DFT results

Si7Ge6Sn (space group Cm), neutral Si vacancy (site 7 of 7), 42-atom cell, from the pure elements | PET-OMat-S (machine-learned potential) | defect formation energy: 2.6 eV
Al2GaN3 (space group Immm), neutral N monovacancy (VN) (site 2 of 2), 30 atoms per supercell, pure elements as reference | revPBE (remark: doubtful: it includes the strain energy of another functional's geometry) | defect formation energy: 4.3 eV
Ti3Zr2HfN6 (space group P1), neutral N monovacancy (VN) (next to 1 Hf, 3 Ti and 2 Zr), 36 atoms per supercell, pure elements as reference | optB88-vdW (remark: doubtful: it includes the strain energy of another functional's geometry) | defect formation energy: 3.5 eV
PtSnS4 (space group P2/m), neutral S monovacancy (VS) (next to 1 Pt and 2 Sn), 24 atoms per supercell, pure elements as reference | PBE+D3(BJ) | defect formation energy: 1.9 eV
Pt4GeSi3 (space group Pm), neutral Si antisite on the Pt site (SiPt) (site 4 of 4), 32 atoms per supercell, pure elements as reference | r2SCAN+D3(BJ) (remark: doubtful: it includes the strain energy of another functional's geometry) | defect formation energy: 3.2 eV
WGeSi (space group I4mm), neutral Ge monovacancy (VGe), in-plane strain: -1% biaxial, plane: (001), cell size: 27 atoms, μi = μi(pure element) | DFT-PBE | defect formation energy: 1.6 eV
α-silicon nitride (space group P31c), neutral Si monovacancy (VSi) (site 2 of 2), supercell of 28 atoms, under nitrogen-rich conditions | DFT (LDA) (remark: doubtful: it includes the strain energy of another functional's geometry) | defect formation energy: 8.7 eV
GeSi3C3Sn (space group R3m), neutral Si monovacancy (VSi) (site 3 of 3), 32 atoms per supercell, pure elements as reference | PET-OMat-S (machine-learned potential) | defect formation energy: -0.4 eV
Hf5S9Se (space group P3m1), neutral Se antisite on the S site (SeS) (site 9 of 9), 45 atoms per supercell, pure elements as reference | MACE-MPA-0+D3(BJ) (machine-learned potential) | defect formation energy: 0.4 eV
BiSbTe3, neutral Te-on-Bi antisite in a sheet, 20-atom cell, from the pure elements | DFT-PBEsol | defect formation energy: 1.1 eV
6H-silicon carbide, neutral C antisite on the Si site (CSi) (site 1 of 3), supercell of 48 atoms, under carbon-rich conditions | DFT-r2SCAN (remark: doubtful: it includes the strain energy of another functional's geometry) | defect formation energy: 3.4 eV
GeSb2Se2Te2 (space group R3m), neutral Sb antisite on the Se site (SbSe) (next to 3 Ge), 28 atoms per supercell, pure elements as reference | rev-vdW-DF2 | defect formation energy: 0.7 eV
Ge2SiN4 (space group R3m), neutral Si vacancy (6-fold site), 28-atom cell, from the pure elements | DFT-PBE | defect formation energy: 9.3 eV
PtSeTe (space group P3m1), neutral Se antisite on the Pt site (SePt), 27 atoms per supercell, pure elements as reference | DFT-PBEsol (remark: doubtful: it relaxed to a cell whose proportions differ from the given one's by over 8%) | defect formation energy: 1.4 eV
HfOS (space group P213), neutral O vacancy, 24-atom cell, from the pure elements | MACE-MPA-0 (machine-learned potential) | defect formation energy: 5.9 eV
AlInTi6C2 (space group P4/mmm), neutral Ti monovacancy (VTi) (site 3 of 3), 30 atoms per supercell, pure elements as reference | DFT-PBEsol | defect formation energy: 3.3 eV
AlGaO3 (space group R-3), neutral Ga monovacancy (VGa), 40 atoms per supercell, pure elements as reference | SevenNet-l3i5+D3(BJ) (machine-learned potential) | defect formation energy: 8.9 eV
Pd5MgP (space group P4/mmm), neutral Mg antisite on the Pd site (MgPd) (12-fold site), 28 atoms per supercell, pure elements as reference | DFT-PBE (remark: doubtful: it includes the strain energy of another functional's geometry) | defect formation energy: -0.1 eV
silicon dioxide (space group Cm), neutral O monovacancy (VO) (site 13 of 14), supercell of 36 atoms, under oxygen-rich conditions | TPSS (remark: doubtful: it includes the strain energy of another functional's geometry) | defect formation energy: 5.5 eV
Si3Ge2Sn (space group P3m1), neutral H at an interstitial site (H_{i}), (0001) biaxial strain ε = +1% (indexed on the ordered crystal's axes), 24 atoms per cell, elemental reference states | DFT-r2SCAN (remark: doubtful: it includes the strain energy of another functional's geometry) | defect formation energy: 1.4 eV
cubic dititanium carbide, neutral O at an interstitial site (O_{i}), supercell of 24 atoms, under carbon-rich conditions | revTPSS (remark: doubtful: it includes the strain energy of another functional's geometry) | defect formation energy: -5.9 eV
Pd (space group Fm-3m), neutral Pd vacancy, 27-atom cell, from the pure elements | DFT-r2SCAN | defect formation energy: 1.3 eV; vs measured: Pd (Fm-3m): vacancy formation energy 1.85 eV (by positron annihilation)
Ni2B (space group I4/mcm), neutral H interstitial, 24-atom cell, B-rich | SevenNet-0 (machine-learned potential) | defect formation energy: 1.0 eV
AlScN2 (space group Cmmm), neutral Al monovacancy (VAl), +1.6% equibiaxial strain in (110) ∥ cubic {100}, supercell size: 32 atoms, pure elemental reservoirs | DFT (LDA) (remark: doubtful: it includes the strain energy of another functional's geometry) | defect formation energy: 6.4 eV